DFT results

[DFT-PBEsol] Sc3C in R-3m: density of states within about 0.2 eV of the Fermi level = 1.262 states/eV per atom, mean Fermi velocity = 1.476 10⁵ m/s, shear modulus (Hill average) = 25.43 GPa, Young's modulus (Hill average) = 68.29 GPa, elastic constant C11 = 152.1 GPa, elastic constant C12 = 55.97 GPa
[DFT-PBEsol] Al3GaC2O2 in Fmm2, +1.6% uniaxial strain along [010], other dimensions held: computed band gap = 0.97 eV
[DFT-PBEsol] MgSc3Cu2 in P4/mmm: bulk modulus = 71 GPa
[DFT-PBEsol] NbPd2 in Immm, at 6 GPa: volume = 14.9 Å³/atom
[DFT-PBEsol] MoN in P63/mmc, +1.5% uniaxial strain along [0001]: volume = 9.9 Å³/atom; vs experiment: unstrained MoN (P63mc): volume = 10.01 Å³/atom (diffraction)
[PET-MAD-S 1.6 (machine-learned potential)] BeZn3S2Se2 in Pm: shear modulus (Hill average) = 35.70 GPa, Young's modulus (Hill average) = 91.72 GPa, Poisson's ratio (Hill average) = 0.284, longitudinal speed of sound in a polycrystal = 5.139 km/s, transverse speed of sound in a polycrystal = 2.821 km/s, elastic Debye temperature = 346.3 K
[MACE-MPA-0 (machine-learned potential)] InAl2NAs2 in Cm (remark: doubtful: it relaxed to a cell whose proportions differ from the given one's by over 8%; without LO-TO splitting): top optical phonon = 571 cm-1
[DFT-HSE06] K2AlH5 in P4/mmm: computed smallest direct gap = 3.703 eV, hole mass (harmonic mean over directions) = 0.930 m_e, shear modulus (Hill average) = 15.06 GPa, Young's modulus (Hill average) = 36.47 GPa, elastic constant C11 = 43.58 GPa, elastic constant C12 = 1.56 GPa
[DFT-r2SCAN] Ca3AlO4F in I4/mcm, on the lattice of Sr3AlO4F: computed band gap = 4.15 eV
[PET-MAD-S 1.6 (machine-learned potential)] monoclinic fergusonite LuNbO4, +2% biaxial strain in the (001) plane, other dimensions held (remark: without LO-TO splitting): top optical phonon = 741 cm-1
[WC] Pb2ZnSSe2 in Imm2 (remark: doubtful: it includes the strain energy of another functional's geometry): energy of formation = -0.45 eV/atom
[DFT-PBEsol] YLuCo2 in Pm: volume = 18.5 Å³/atom
[MACE-MPA-0 (machine-learned potential)] BaMgAgBi in F-43m: lowest optical phonon at the zone centre (negative if imaginary) = 62.16 cm⁻¹
[DFT-PBEsol] Ga5AlN6 in Cmmm, +2% biaxial strain in the (001) plane, other dimensions held (remark: doubtful): static permittivity = 77.3
[SevenNet-0+D3(BJ) (machine-learned potential)] LuSc3S4F4 in I4mm, +1.5% biaxial strain in the (110) plane: energy relative to the unstrained cell = 3.158 meV/atom, mean in-plane stress, positive in tension = 2.330 GPa
[MACE-MPA-0 (machine-learned potential)] La2PdIrIn4 in Amm2: bulk modulus = 71 GPa
[DFT-r2SCAN] TlCu3O2 in P2, at 10 GPa (remark: doubtful: two programs disagree under PBEsol): longest distance from Tl to its first shell of neighbours = 2.787 Å
[DFT-r2SCAN] Y3InS6 in R3: density = 3.867 g/cm³, mean distance to the nearest neighbour = 2.654 Å, lattice constant a = 6.831 Å, lattice constant c = 18.30 Å, mean distance from the Y site to its 6 nearest neighbours = 2.744 Å
[DFT-HSE06] La2ScInN in P4/mmm: computed band gap = 0.00 eV
[rVV10] ordered Hf0.2Ti0.8S2 in C2/m (remark: without LO-TO splitting): top optical phonon = 351 cm-1
[DFT-HSE06] Mg2Cu3Si in R-3m (remark: without LO-TO splitting): top optical phonon = 368 cm-1
[DFT-PBEsol] Ge5C3 in I-42m: elastic constant C33 = 235.8 GPa, elastic constant C44 = 134.2 GPa, Poisson's ratio (Hill average) = 0.192, Vickers hardness (empirical estimate) = 16.17 GPa, longitudinal speed of sound in a polycrystal = 6.927 km/s, transverse speed of sound in a polycrystal = 4.278 km/s
[SevenNet-l3i5 (machine-learned potential)] BaCoNiP2 in I-4m2 (remark: without LO-TO splitting): top optical phonon = 336 cm-1
[DFT-PBEsol] AlBAs2 in R3m: computed band gap = 0.44 eV